Simulation summary

Mo5B2Si (I4/mcm), at 20 GPa
functional: AM05
calculated E_gap: 0.0 eV
experiment: Mo5B2Si (I4/mcm) at ambient pressure: band gap 0 eV (a metal, no gap)

HfO2 (P4_2/nmc)
functional: GW (G0W0 from PBE)
calculated E_gap: 6.3 eV
experiment: HfO2 (phase not stated): band gap 5.9 eV

BiSe2 (P63/mmc)
functional: vdW-DF-cx
calculated E_gap: 0.0 eV

WMoS4 (P-3m1), at the lattice parameters of WMoSe4
functional: HSE06@PBE
calculated E_gap: 0.8 eV
experiment: unstrained WMoS4 (alloy, P63/mmc): band gap 1.4 eV (photoluminescence at ambient conditions)

NaCaIn3P4 (P-43m)
functional: GW (G0W0 from PBE)
calculated E_gap: 0.8 eV

K2Zn6O7 (P42/mnm), -0.75% biaxial strain in the (100) plane
functional: HSE06
calculated E_gap: 2.5 eV

BaSnTi2O6 (I4mm)
functional: PBE
calculated E_gap: 1.6 eV

Li2TaNbO6 (Amm2)
functional: GW (G0W0 from PBEsol)
calculated E_gap: 5.7 eV

Li2VNbO6 (R3)
functional: PBE
calculated E_gap: 2.6 eV

SnGeSe2, isolated sheet, uniaxial strain εxx = -1%, x ∥ shortest lattice vector
functional: PBE
remark: doubtful: the k-points may have missed a band edge, or a crossing of bands
calculated E_gap: 1.0 eV

orthorhombic RuB2, uniaxial [001] strain of +1%
functional: r2SCAN
calculated E_gap: 0.0 eV
experiment: unstrained RuB2 (Pmmn): band gap 0 eV (a metal, no gap)

Ba2HfO4 (I4/mmm), uniaxial [001] strain of -1%
functional: HSE06@PBE
calculated E_gap: 5.0 eV